HfTaNbWC4 (Cm), under uniaxial strain of -0.5% in the [001] direction by HSE06 => volume 11.1 Å³/atom
LaCoGa2 (Cmcm) by PET-OMat-S (machine-learned potential) => shear modulus (Hill average) 19.38 GPa, Young's modulus (Hill average) 53.67 GPa, Poisson's ratio (Hill average) 0.385, longitudinal speed of sound in a polycrystal 3.830 km/s, transverse speed of sound in a polycrystal 1.657 km/s, elastic Debye temperature 205.9 K
La2FeScSe6 (Fm-3m), at 3 GPa by PBEsol => net magnetic moment 0.09 μB/atom
C8H16N2O8S2 (P-1), at 6 gigapascals by HSE06+D3 => longest distance from H to its first shell of neighbours 1.332 Å, change in volume -15.88 %
In2PbCl2Br2 (C2/m), +2.4% (001) biaxial strain by DD-r2SCANH => calculated band gap 2.84 eV
MoPd3Si5 (P3m1) by PET-OMat-S (machine-learned potential) => bulk modulus 129 GPa
CaAu4In2 (I4/mmm), -3% biaxial strain in the (100) plane by TASK => density of states within about 0.2 eV of the Fermi level 0.251 states/eV per atom
WCo3Si5 (I-4m2) by r2SCAN+rVV10 => density of states within about 0.2 eV of the Fermi level 0.261 states/eV per atom
Fe5Ni6Ga (C2/m) by MACE-MPA-0 (machine-learned potential) => shear modulus (Hill average) 81.50 GPa, Young's modulus (Hill average) 211.8 GPa, Poisson's ratio (Hill average) 0.299, longitudinal speed of sound in a polycrystal 5.823 km/s, transverse speed of sound in a polycrystal 3.115 km/s, elastic Debye temperature 458.2 K
In2Al2NAs3 (Pmm2), under uniaxial strain of +1% in the [001] direction by PBEsol => volume 21.6 Å³/atom
Co4Au (I4/m), non-spin-polarized by r2SCAN => density of states within about 0.4 eV of the Fermi level 2.168 states/eV per atom, energy relative to the ferromagnetic start 602.2 meV per Co atom
antimony(III) telluride (R-3c), under uniaxial strain of -1% in the [1-100] direction by SevenNet-l3i5 (machine-learned potential) => volume 41.0 Å³/atom; vs expt.: unstrained Sb2Te3 (R-3m): volume = 31.24 Å³/atom (diffraction)
Sr2Pd2Al (Fdd2), +2% (001) biaxial strain by LDA => calculated band gap 0.00 eV
Na2OsCl6 (R-3) by HSE06 => net magnetic moment 0.22 μB/atom
KZnSbBr2Cl4 (C2) by r2SCAN => volume 30.7 Å³/atom
MoNi7 (P-6m2) by HSE06 => lowest optical phonon at the zone centre (negative if imaginary) 79.12 cm⁻¹
SrMnF6 (P312) by PBEsol => bulk modulus 37 GPa
Heusler MnCo2Ge, ε_biax = +2% in the (111) plane, all other strains zero by rVV10 => net magnetic moment 1.25 μB/atom; vs expt.: unstrained MnCo2Ge (Fm-3m): saturation moment per atom = 1.28 μB
CsCrSb2S7 (C2), spins 120° spiral by PBEsol => calculated band gap 0.55 eV
CoTiCl6 (R-3) by r2SCAN => volume 21.5 Å³/atom
Al5N3PAs (R3m), at the lattice parameters of Ga5N3PAs by r2SCAN => mean distance to the nearest neighbour 2.043 Å, mean distance from the Al site to its first shell of neighbours 2.111 Å
stannite copper zinc silicon sulfide, -0.8% (110) biaxial strain by HSE06 => calculated smallest direct gap 2.535 eV, energy relative to the unstrained cell 1.053 meV/atom, mean in-plane stress, positive in tension -0.697 GPa; vs expt.: unstrained Cu2ZnSiS4 (wurtz-stannite, Pmn21): smallest direct gap = 3.48 eV (single crystal, E parallel to c, extrapolated to 0 K, piezoreflectance)
zinc tetraborate (Cmcm) by PBEsol => elastic Debye temperature 960.7 K
La2NiO4 (I4/mmm), +3% uniaxial strain along [001] by HSE06 (remark: not the ground state) => largest spin moment on one atom 1.719 μB; vs expt.: unstrained La2NiO4 (P42/ncm): ordered moment = 1.7 μB (for Ni, roughly)
TaWIrCo5 (Amm2) by r2SCAN => lattice constant a 4.144 Å, lattice constant b 5.207 Å, lattice constant c 8.938 Å, density 14.67 g/cm³, mean distance to the nearest neighbour 2.493 Å
Mg7Se5Te2 (R3m), [11-20] axis strained by +2%, remaining dimensions unchanged by r2SCAN => hole mass (harmonic mean over directions) 0.569 m_e, energy relative to the unstrained cell 2.466 meV/atom, uniaxial stress, positive in tension 1.409 GPa
GeZr3SnO10 (R3m), at the lattice parameters of HfZr3SnO10 by r2SCAN => mean distance to the nearest neighbour 2.153 Å, mean distance from the Ge site to its 8 nearest neighbours 2.115 Å
MnIn12 (Im-3), at 1 gigapascals by PET-OMat-S (machine-learned potential) => volume 25.4 Å³/atom
KAlO2 (Pbca), -1.6% biaxial strain in the (001) plane by HLE16 (remark: doubtful) => hole mass (harmonic mean over directions) 4.833 m_e
Cd2Be4Se3Te3 (P3m1) by rSCAN => hole mass (harmonic mean over directions) 0.404 m_e
Hf5Mn4Ru (P4/mmm) by HISS (remark: doubtful: it relaxed to a cell whose proportions differ from the given one's by over 8%) => net magnetic moment 0.83 μB/atom
CoAu7 (Fm-3m) by WC (remark: not the ground state) => density of states within about 0.2 eV of the Fermi level 0.901 states/eV per atom, spin polarisation near the Fermi level -62.79 %, largest spin moment on one atom 1.900 μB